{"formula": "hexagonal GaAl₂N₃", "sg": "P6₃mc, hexagonal", "xc": "HSE06", "average volume per atom [Å³ per atom]": 11}
{"formula": "monoclinic HgCd₂ZnSb₄", "sg": "Pc, monoclinic", "xc": "r2SCAN", "average volume per atom [Å³ per atom]": 28}
{"formula": "triclinic LiBa₄Ge₂ON₅", "sg": "P1̄, triclinic", "xc": "r2SCAN", "average volume per atom [Å³ per atom]": 18}
{"formula": "sternbergite (AgFe₂S₃)", "xc": "r2SCAN", "average volume per atom [Å³ per atom]": 21, "experiment": "volume = 20.36 Å³/atom (diffraction)"}
{"formula": "Mn2PtO6", "sg": "Pbcn", "xc": "r2SCAN+U", "average volume per atom [Å³ per atom]": 10}
{"formula": "orthorhombic CsNdCuTe₃", "sg": "Cmcm, orthorhombic", "xc": "optB86b-vdW", "average volume per atom [Å³ per atom]": 35}
{"formula": "tetragonal Sr₄HgAl₆O₁₄", "sg": "I4̄2m, tetragonal", "xc": "r2SCAN", "average volume per atom [Å³ per atom]": 17}
{"formula": "VW6O12", "sg": "R-3", "xc": "r2SCAN", "average volume per atom [Å³ per atom]": 13}
{"formula": "calcium ferrite-type CaAl2O4", "sg": "Pnma", "xc": "r2SCAN", "average volume per atom [Å³ per atom]": 9, "experiment": "CaAl2O4 (P21/c): volume = 12.76 Å³/atom (diffraction)"}
{"formula": "monoclinic LiBa₄AgRe₂N₈", "sg": "Pm, monoclinic", "xc": "r2SCAN", "average volume per atom [Å³ per atom]": 17}
{"formula": "tetragonal TaBO₄ (tantalum borate)", "sg": "I4₁/a, tetragonal", "xc": "HSE06", "average volume per atom [Å³ per atom]": 8, "experiment": "TaBO4 (I41/amd): volume = 8.82 Å³/atom (diffraction)"}
{"formula": "tetragonal Ba₃AlO₄", "sg": "I4/mcm, tetragonal", "xc": "r2SCAN", "average volume per atom [Å³ per atom]": 19}
{"formula": "Ge9Si", "sg": "R3m", "xc": "r2SCAN", "average volume per atom [Å³ per atom]": 23}
{"formula": "hexagonal Cu₃Co₂ScO₆", "sg": "P6₃/mcm, hexagonal", "xc": "r2SCAN+U", "average volume per atom [Å³ per atom]": 11}
{"formula": "rhombohedral TlSnF₆", "sg": "R3̄, rhombohedral", "xc": "r2SCAN", "average volume per atom [Å³ per atom]": 16}
{"formula": "rhombohedral Mn₃FeSi₄", "sg": "R3, rhombohedral", "xc": "r2SCAN", "average volume per atom [Å³ per atom]": 12}
{"formula": "orthorhombic Mo₃O₇F₂", "sg": "Ama2, orthorhombic", "xc": "r2SCAN", "average volume per atom [Å³ per atom]": 14}
{"formula": "monoclinic Rb₃NiO₃", "sg": "P2₁/c, monoclinic", "xc": "r2SCAN+U", "average volume per atom [Å³ per atom]": 20}
{"formula": "rhombohedral BaGe₂P₂", "sg": "R3̄m, rhombohedral", "xc": "r2SCAN", "average volume per atom [Å³ per atom]": 24, "experiment": "BaGe2P2 (P42mc): volume = 24.66 Å³/atom (diffraction)"}
{"formula": "BaGeO(TeO3)2", "sg": "Ama2", "xc": "r2SCAN+rVV10", "average volume per atom [Å³ per atom]": 14}
{"formula": "triclinic CaGe₂O₅", "sg": "P1̄, triclinic", "xc": "r2SCAN+rVV10", "average volume per atom [Å³ per atom]": 11, "experiment": "volume = 11.35 Å³/atom (diffraction)"}
{"formula": "tetragonal CoNi₄Be₈", "sg": "I4̄2m, tetragonal", "xc": "r2SCAN", "average volume per atom [Å³ per atom]": 9}
{"formula": "tetragonal Ta₉VO₂₅", "sg": "I4̄, tetragonal", "xc": "r2SCAN+U", "average volume per atom [Å³ per atom]": 14}
{"formula": "rhombohedral ZrTi₂B₄C", "sg": "R3̄m, rhombohedral", "xc": "r2SCAN", "average volume per atom [Å³ per atom]": 10}